- Ca6GaN5 (calcium gallium nitride) (space group P63/mcm, hexagonal), (0001) face, terminated by half a plane of Ca, with GaN3 beneath, from the bulk band edges: HSE06 (remark: The ionisation energy lies outside the usual range, so it may be wrong) valence band maximum below the vacuum level 1.99 eV
- Ca2SiSe4 (space group Pnma, orthorhombic), (110) face, Se-terminated, with Se beneath, from the bulk band edges: HSE06 valence band maximum below the vacuum level 6.89 eV
- calciborite (CaB2O4) (space group Pccn, orthorhombic), (110) face, Ca-terminated, with O beneath, from the bulk band edges: HSE06 valence band maximum below the vacuum level 5.63 eV
- Cd2Mn3O8 (cadmium manganese oxide) (space group C2/m, monoclinic), (100) face, Cd-terminated, with 4 O beneath, from the bulk band edges: r²SCAN+U valence band maximum below the vacuum level 5.09 eV
- CaPdF4 (calcium palladium fluoride) (space group I4/mcm, tetragonal), (001) face, terminated by half a plane of Pd, with 2 F beneath, from the bulk band edges: HSE06 valence band maximum below the vacuum level 8.15 eV
- KNOF2 (space group Pnma, orthorhombic), (210) face, F-terminated, with N beneath, from the bulk band edges: HSE06 valence band maximum below the vacuum level 8.27 eV
- Ba4MnGa2S6F4 (space group Cmce, orthorhombic), (001) face, terminated by half a plane of F, with Ga beneath, from the bulk band edges: r2SCAN valence band maximum below the vacuum level 5.19 eV
- Cu2ZnSiSe2S2 (space group C2, monoclinic), (110) face, terminated by half a plane of Zn, with S beneath, from the bulk band edges: HSE06 valence band maximum below the vacuum level 5.83 eV
- Ge2SeS (space group P21/m, monoclinic), (103) face, Se-terminated, with S beneath, from the bulk band edges: r²SCAN+rVV10 valence band maximum below the vacuum level 5.47 eV; vs observed: Ge2SeS (alloy, Pnma): ionisation energy 5.6 eV (XPS)
- La3NiAlS7 (lanthanum nickel aluminum sulfide) (space group P63, hexagonal), (10-10) face, terminated by half a plane of Ni, with S beneath, from the bulk band edges: HSE06 valence band maximum below the vacuum level 6.07 eV
- BaAg2MnV2O8 (space group P-3), (10-10) surface, ending in O (out of AgVO2) over AgVO (out of AgVO2) and O, from the bulk band edges: HSE06 valence band maximum below the vacuum level 6.92 eV
- Cd4Te3S (space group Pmn21, orthorhombic), (010) face, Cd2Te2-terminated, with CdS beneath, from the bulk band edges: r²SCAN+rVV10 valence band maximum below the vacuum level 5.69 eV
- half-Heusler TiPtSn (space group F-43m, cubic), (100) face, TiSn-terminated, with Pt beneath, from the bulk band edges: r2SCAN valence band maximum below the vacuum level 4.54 eV
- Ag2TeS3 (space group Cmc21, orthorhombic), (010) face, Ag2S2-terminated, with S beneath, from the bulk band edges: r²SCAN+rVV10 valence band maximum below the vacuum level 6.11 eV
- Ru2HfSi (space group Fm-3m), (111) surface, ending in half a plane of Ru over Si, from the bulk band edges: HSE06 valence band maximum below the vacuum level 4.43 eV
- SrNi2F6 (strontium nickel fluoride) (space group P-31m, trigonal), (10-10) face, SrF2-terminated, with Ni beneath, from the bulk band edges: HSE06 valence band maximum below the vacuum level 6.84 eV